A two-dimensional (2D) nanosheet of AgP2VS6 (P2/c, #13) (1-layer slab) was studied in HSE06+D3(BJ) (remark: not the ground state), where its largest spin moment on one atom equals 1.856 μB.

LiLa2RuO6 (P21/c) was studied in BEEF-vdW (remark: not the ground state), where its largest spin moment on one atom equals 1.925 μB. In experiments on LiLa2RuO6 (P21/c), the ordered moment is 2.2 μB (for Ru, give or take 0.2, by neutron diffraction).

CrSeBr (chromium selenide bromide) (P3m1, #156) was studied in HSEsol, where its largest spin moment on one atom equals 3.216 μB.

Y2CoS2Te2O14 (P-1) was studied in PBEsol, where its largest spin moment on one atom equals 2.513 μB.

Within HSE06, a neutral F vacancy (site 1 of 3) in MgInF5 (C2/c) (28-atom cell) (remark: doubtful: differences from other cells or methods may come from unequal k-meshes, smearings or other settings) is found to have a largest spin moment on one atom of 0.153 μB.

The (010) surface of MgVO3 (Cmcm) (15.2 Å film) was studied in r2SCAN+rVV10, where its largest spin moment on one atom equals 0.800 μB.

The point defect Ru_Nb in Sr2AlNbO6 (strontium aluminum niobate) (Fm-3m, #225) (sublattice concentration 1/4) was studied in PBEsol (remark: doubtful: two programs disagree under PBEsol), where its largest spin moment on one atom equals 1.421 μB.

Fe2In3GaSe8 (C2, #5) was studied in HSE06, where its largest spin moment on one atom equals 3.487 μB.

A two-dimensional (2D) nanosheet of CrGe2F6 (P-1, #2) (2L) was studied in HISS, where its largest spin moment on one atom equals 3.369 μB.

Within HISS, Tl2ReCl6 (111) (Fm-3m, #225) (16.9-Å-thick slab) (remark: not the ground state) is found to have a largest spin moment on one atom of 2.180 μB.

K2VCl3F (010) (Immm, #71) (12.2-Å-thick slab) was studied in r2SCAN+rVV10 (remark: not the ground state), where its largest spin moment on one atom equals 2.407 μB.

Ce6CoSn2 (P-62m, #189) was studied in AM05+SOC (remark: doubtful), where its largest spin moment on one atom equals 0.110 μB.